First-principles data

When a (11-20) slab of hexagonal C2NbTa [No. 187] (6.1 Å film) is calculated with RPBE, the E_vac − EF is 3.27 eV.

When a neutral Pb-site vacancy (site 2 of 2) in orthorhombic O9Pb3Ti2Zr [No. 25] (30-atom cell, from the pure elements) is calculated with LAK (remark: doubtful: it includes the strain energy of another functional's geometry), the ΔEf is 4.70 eV.

We ran TPSS on a two-dimensional crystal of rhombohedral BiSbSe2Te [No. 160] (3 layers) and found that its E_vac − E_CBM is 4.76 eV.

When a neutral Ta interstitial in YLuTa2O8 [C2] (24-atom cell) is calculated with r2SCAN, the total magnetization of the cell is 1 Bohr magnetons and the largest on-site spin moment is 0.320 Bohr magnetons.

We ran r2SCAN on HfZrTaN3 [I4mm] and found that its electronic density of states near the Fermi level (within about 0.4 eV) is 0.312 states/eV per atom.

When a neutral Pt antisite on the Co site (next to 8 Al, 1 Co and 1 Rh) in monoclinic Al10Co3PtRh [No. 6] (30-atom cell) is calculated with PBEsol, the electronic density of states near the Fermi level (within about 0.4 eV) is 0.410 states/eV per atom.

We ran PBEsol on a neutral La-site vacancy in cubic LaB6 (lanthanum hexaboride) [No. 221] (28-atom cell) (remark: doubtful) and found that its electronic density of states near the Fermi level (within about 0.4 eV) is 0.061 states/eV per atom.

When a neutral Zn vacancy (site 1 of 2) in CdZn2Se3 [P63mc] (48-atom cell, from the pure elements) is calculated with PBEsol (remark: doubtful), the ΔEf is 2.99 eV.

When the (0001) surface of α-quartz SiO2 [P3121] (9.2 Å film) is calculated with PBE, the mean NN distance is 1.596 Å, the film thickness t from the outermost nuclear positions is 8.402 Å and the closest atom–atom distance is 1.523 Å.

We ran PBE on Co at the Ni position in orthorhombic As2IrLaNi [No. 67] (1 in 6) and found that its electronic density of states near the Fermi level (within about 0.4 eV) is 0.575 states/eV per atom, its DOS spin polarization near EF is -8.27 %, its total magnetization of the cell is 1.055 Bohr magnetons and its largest on-site spin moment is 0.991 Bohr magnetons.

We ran PBE on monoclinic AlGa2NP2 [No. 8] and found that its unit cell dimension a is 12.13 Å, its lattice constant b is 3.671 Å, its unit cell dimension c is 5.128 Å, its theoretical density is 3.880 g/cc, its mean NN distance is 2.097 Å and its conventional unit-cell parameter β is 114.7 degrees.

We ran PBEsol on Bi at the Mo position in orthorhombic CMoN3Ti3 [No. 38] (1 in 4) and found that its unit cell dimension a is 3.027 Å, its lattice constant b is 6.106 Å, its unit cell dimension c is 8.619 Å, its average bond length at the dopant site (6 nearest neighbors) is 2.288 Å and its relative variation of the volume per atom is 4.124 %.

When Si at the Ga position (site 2 of 2) in orthorhombic Ga2InN3 [No. 36] (25% Si) is calculated with PBE, the unit cell dimension a is 3.272 Å, the lattice constant b is 17.68 Å, the unit cell dimension c is 5.352 Å, the average bond length at the dopant site (4 nearest neighbors) is 1.836 Å and the relative variation of the volume per atom is -1.408 %.

When trigonal Co3Si5Zn [No. 156] is calculated with PBE, the lowest q = 0 optical phonon frequency ν_opt (minus sign if imaginary) is 88.92 cm^-1.

When Co at the Fe position in Heusler Fe2SnTi [No. 225] (12.5% Co) is calculated with PBEsol, the unit cell dimension a is 5.966 Å, the average bond length at the dopant site (8 nearest neighbors) is 2.584 Å and the relative variation of the volume per atom is 0.294 %.

When a (001) slab of orthorhombic TiO2 (titanium dioxide) [No. 62] (4.5 Å film) is calculated with PBEsol, the ionisation energy is 6.43 eV. When TiO2 (P42/mnm) is measured, the ionisation energy is 7.36 eV (single crystal, (001) face, photoelectron spectroscopy).

We ran HSE06@PBE on rhombohedral germanium selenide [No. 160] and found that its calculated band-gap energy is 0.58 eV. Experimentally, GeSe (orthorhombic, Pnma) has a band gap of 1.16 eV.

When a (100) slab of C54-titanium disilicide (6.0 Å film) is calculated with WC, the E_vac − EF is 3.81 eV. In experiments on TiSi2 (Fddd), the work function is 3.95 eV.

We ran PET-OMAD-S+D3(BJ) (machine-learned potential) on a (010) slab of monoclinic AlGaIn2Sb4 [No. 8] (9.1 Å film) and found that its surface energy per unit area is 0.71 J/m^2.

When orthorhombic O5SnW [No. 26] is calculated with PBEsol, the directional harmonic mean hole mass ⟨1/mh*⟩⁻¹ is 4.437 m₀.

We ran MACE-MPA-0 (machine-learned potential) on Zn3SSeTe [P3m1] and found that its E_f is -0.63 eV per atom.

When a neutral C interstitial in bcc lithium (54-atom cell) is calculated with PBE, the electronic density of states near the Fermi level (within about 0.4 eV) is 0.467 states/eV per atom.

We ran PBE on a (010) slab of monoclinic AlInN4Sc2 [No. 12] (6.4 Å film) and found that its mean NN distance is 2.017 Å, its film thickness t from the outermost nuclear positions is 4.877 Å and its closest atom–atom distance is 1.898 Å.

We ran PBEsol on ScInGa2O6 [R3] and found that its unit cell dimension a is 5.218 Å, its unit cell dimension c is 13.91 Å, its theoretical density is 6.001 g/cc, its mean NN distance is 2.005 Å and its mean Ga–neighbor distance (6 nearest neighbors) is 2.026 Å.

When a (111) slab of cubic GdPt3 [No. 221] (4.7 Å film) is calculated with r2SCAN, the surface energy per unit area is 1.50 J/m^2.

When a (10-10)-oriented film of In2Sr (about 9 Å thick, with Hg for the outermost In) is calculated with PBE, the E_vac − EF is 2.58 eV.

When Hf at the Y position in orthorhombic InN3ScY [No. 44] (1 in 5) is calculated with LDA (remark: doubtful: it includes the strain energy of another functional's geometry), the energy of substitution is -0.18 eV.

We ran WC on rhombohedral In3O6Sc [No. 146] and found that its volume is 12.4 A^3/atom.

When monoclinic AlAs4Ga3 [No. 6] is calculated with PBE, the me* is 0.05 m₀.

We ran PET-OMat-S+D3(BJ) (machine-learned potential) on a sheet of Sb3GaSeS3Te2 [Cm] (1 layer) and found that its cleavage energy is 0.38 J/m^2.

When a sheet of Sb6SSe4Te4 [Cm] (1 layer) is calculated with rVV10 (remark: doubtful), the directional harmonic mean hole mass ⟨1/mh*⟩⁻¹ is 0.272 m₀.

We ran PBE on a (110) slab of body-centered cubic tantalum (13.9 Å film) and found that its electronic density of states near the Fermi level (within about 0.2 eV) is 1.241 states/eV per atom.